Simulation summary

Al₃InN₄ [P3m1, trigonal] by DFT-PBEsol -> V/N 11.6 Å^3/atom
As₂AuBa₂Hg [P6̄m2, hexagonal] by DFT (LDA) -> V/N 27.2 Å^3/atom
CsKTe [F4̄3m, cubic] by MACE-MPA-0+D3(BJ) (machine-learned potential) -> V/N 50.8 Å^3/atom
cubic FeO₃Sr by DFT-r2SCAN -> V/N 11.2 Å^3/atom
Cu₂Ge₄MoTi [P4mm, tetragonal] by DFT-PBEsol -> V/N 14.3 Å^3/atom
Al5P4As [I-4m2], -1.2% uniaxial strain along [100] by GFN1-xTB (tight binding) -> V/N 21.4 Å^3/atom
In3Ga3P5Bi [Cm] by DFT-PBEsol -> V/N 24.4 Å^3/atom
BiCsN [C2/m, monoclinic], under biaxial strain of +1% in the (010) plane by DFT-r2SCAN -> V/N 38.4 Å^3/atom
InNaSe₂ [R3̄m, rhombohedral] by DFT-PBEsol -> V/N 23.8 Å^3/atom; vs experimental value: volume = 23.79 Å³/atom (diffraction)
AgAu₄ [C2/m, monoclinic] by DFT-HSE06 -> V/N 17.6 Å^3/atom
NbPd₃V₂ [P4/mmm, tetragonal] by DFT-r2SCAN -> V/N 14.6 Å^3/atom
As₃Ga₄N [Amm2, orthorhombic] by PBEsol+D3(BJ) -> V/N 19.3 Å^3/atom